Calculated properties

Formula; Symmetry; Functional; Formation energy per atom [eV/atom]; experiment
B2 C3 Ce3; Cmmm, orthorhombic; r2SCAN+rVV10; -0.41; -
spinel Cd2SiO4; -; DFT (r2SCAN); -1.95; -
Sr3Zr2O7; I4/mmm; DFT (r2SCAN); -3.45; -
P1 Pt2 Ra2 Si1; P21, monoclinic; DFT (r2SCAN); -1.04; -
zinc-blende ZnS; -; r2SCAN+rVV10; -0.97; formation enthalpy = -205.98 kJ/mol, or -1.0674 eV/atom (298 K, more stable of two crystalline forms)
Pd2 Pt1 Sn3; P63/mcm, hexagonal; DFT (r2SCAN); -0.53; -
Cl4 In1 K1 Tl2; I4/mmm, tetragonal; r2SCAN+rVV10; -1.41; -
Al1 Ni6 V1; Fm-3m, cubic; DFT (r2SCAN); -0.32; -
Al1 Ru1 Sc2; Fm-3m, cubic; r2SCAN+rVV10; -0.55; -
CaCuSb; P63/mmc; DFT (PBE); -0.68; -
ErGa2Al2; I4/mmm; DFT (r2SCAN); -0.40; -
As3 Ga4 Sb1; Pmc21, orthorhombic; r2SCAN+rVV10; -0.36; -
cubic Laves phase GdNi2; -; DFT (r2SCAN); -0.33; -
Ra2BaZrO5; P4mm; DFT (r2SCAN); -3.14; -
Al1 Ge2 Na1 O6; C2, monoclinic; DFT (r2SCAN); -2.20; -
Al1 O3 Sc1; P63/mmc, hexagonal; DFT (r2SCAN); -3.56; -
O4 S1 Sc4 Se1; P-3m1, trigonal; r2SCAN+rVV10; -3.33; -
Ca26MgO27; Fm-3m; r2SCAN+rVV10; -3.26; -
Ir3ZnB2; Pmmm; DFT (r2SCAN); -0.25; -
B1 Br1 N2 Sr2; R-3m, rhombohedral; DFT (r2SCAN); -1.61; -
O5 Se1 U1; P21/m, monoclinic; r2SCAN+rVV10; -2.23; formation enthalpy = -1520 kJ/mol (298.15 K, National Bureau of Standards evaluation of thermochemical measurements)
C1 Ho1 Ru3; Pm-3m, cubic; DFT (r2SCAN); -0.27; -
NiP; P63/mmc; DFT (r2SCAN); -0.42; -
O4 Po1 Si1; I41/amd, tetragonal; DFT (r2SCAN); -2.02; -
Br1 Se1 Tl3; Pnma, orthorhombic; DFT (r2SCAN); -0.65; -
C1 Mn3 Tl1; Pm-3m, cubic; DFT (r2SCAN); 0.02; -
ZnIn2Ga2O7; P63mc; DFT (r2SCAN); -1.92; -
PaPt; Pm-3m; DFT (PBE); -0.74; -
Ca1 Ge1; Cmcm, orthorhombic; DFT (r2SCAN); -0.76; -
Pb2MgTeO6; R-3; r2SCAN+rVV10; -1.69; -
B2 Ir2 Zn1; I4/mmm, tetragonal; DFT (r2SCAN); -0.25; -
Ge2 N3 Na1; Cm, monoclinic; DFT (r2SCAN); -0.32; -